DFT results

| Compound | Symmetry | Case | Theory | Remark | Result | observed |
|---|---|---|---|---|---|---|
| (11-20)-oriented trigonal La₃P₂S surface | P-3m1 | film thickness 4.2 Å | r2SCAN+SOC | - | calculated band gap 0.00 eV | - |
| monoclinic ordered SnS₁.₅Se₀.₅ | Cm | ultrathin sheet, 2L | PBEsol+D3 | - | calculated band gap 1.02 eV | - |
| triclinic indium gallium arsenide In₄Ga₃As₇ | P1 | V_As⁰ (site 2 of 7), cell size N_atoms = 28 | r2SCAN+D3(BJ) | doubtful | net spin moment of the cell 0.333 μB; largest spin moment on one atom 0.058 μB | - |
| Heusler HfPd2Sn | Fm-3m | (110) surface, 4.6 Å film | r2SCAN+SOC | - | work function 4.18 eV | - |
| double perovskite Sr₂IrCuO₆ | - | - | r2SCAN | not the ground state | density of states within about 0.4 eV of the Fermi level 0.278 states/eV per atom; spin polarisation near the Fermi level 23.99 %; largest spin moment on one atom 1.298 μB | - |
| (010)-oriented monoclinic Sn₂Ge₃Se₄Te surface | Cm | film thickness 6.1 Å | HISS+SOC | - | calculated smallest direct gap 1.424 eV | - |
| PdSe6I2 | - | As substituting for Se (site 2 of 3) in a sheet, 1 in 24 | r2SCAN+D3(BJ) | - | electron affinity 4.92 eV | - |
| (100)-oriented tetragonal strontium titanium nitride SrTiN₂ surface | P4/nmm | film thickness 17.3 Å | vdW-DF3-opt2 | doubtful: it includes the strain energy of another functional's geometry | surface energy 1.44 J/m2 | - |
| monoclinic Au-Sn compound AuSn₂ | C2/c | - | HISS | - | density of states within about 0.2 eV of the Fermi level 0.355 states/eV per atom | - |
| (100)-oriented monoclinic MgSbSe₂I surface | C2/m | film thickness 19.8 Å | HSEsol | - | ionization potential 5.93 eV | - |
| monoclinic CuGeO₃ (copper germanate) | P2₁/c | (010) surface plane, film thickness 10.1 Å | HISS | - | calculated band gap 4.19 eV | bulk CuGeO3 (orthorhombic chain germanate, Pmma): band gap = 3.5 eV (optical absorption) |
| Ta3NbO10 | Pm | - | r2SCAN | - | energy of mixing from Ta2O5 and Nb2O5 in the Pbam structure 0.723 meV/atom | - |
| Ca2Mg3Zn | P63/mmc | neutral N interstitial, 36-atom cell | HSE06 | - | density of states within about 0.4 eV of the Fermi level 0.467 states/eV per atom | - |
| C15 YbIr₂ | - | Nᵢ⁰, Ir-rich environment, 24 atoms per supercell | MACE-MPA-0 (machine-learned potential) | - | formation energy 0.77 eV | - |
| GaAl5SbAs5 | Pmm2 | - | PBEsol | - | electron effective mass 0.19 m_e | - |
| orthorhombic zirconium nickel silicide Zr₃Ni₄Si₄ | Immm | - | r2SCAN | - | volume 14.2 Å³/atom | - |